NiCeLa2O6 (#123) / r2SCAN+U / shear modulus: 68 GPa / Young's modulus: 177 GPa
Bi3Se4 (#166) / r2SCAN+rVV10 / formation energy: -0.3 eV/atom [experimental value: formation enthalpy = -204.5 kJ/mol, or -0.3028 eV/atom (powder, 298 K, EMF of concentration cells)]
tetragonal TlInSe2 (I4/mcm) / r2SCAN+rVV10 / formation energy: -0.7 eV/atom
Nb13Hg3N12 (#187), (0001) surface plane / r²SCAN / work function: 4.5 eV
VZrSi (#139) / r²SCAN / formation energy: -0.8 eV/atom
ThMn2B2C (I4/mmm), (110) surface / r²SCAN / work function: 3.5 eV
BiLi7Se2 (#72), neutral Se-site vacancy (V_{Se}), selenium-rich environment / r²SCAN / formation energy: 4.8 eV
2H-CuAlO2 (P63/mmc) / GGA-PBEsol / magnetic moment: 0.0 μB/atom
Zn2CaN2 (#164), (0001) surface plane / r²SCAN (remark: on (0001), N next to Zn, H to N and Zn) / barrier to splitting adsorbed NH3 in r2SCAN: 0.39 eV / transition-state energy for splitting NH3 in r2SCAN: -0.16 eV
TiDyO3Cl (#12) / r2SCAN+rVV10 / formation energy: -3.5 eV/atom
HfMgGd3KO8 (#113) / r²SCAN / density: 7.18 g/cm³ / energy above competing phases: 57 meV/atom / cohesive energy: 6.49 eV/atom
TlF3·H2O (#8), (31-1) surface plane / r2SCAN+rVV10 / surface energy: 0.5 J/m2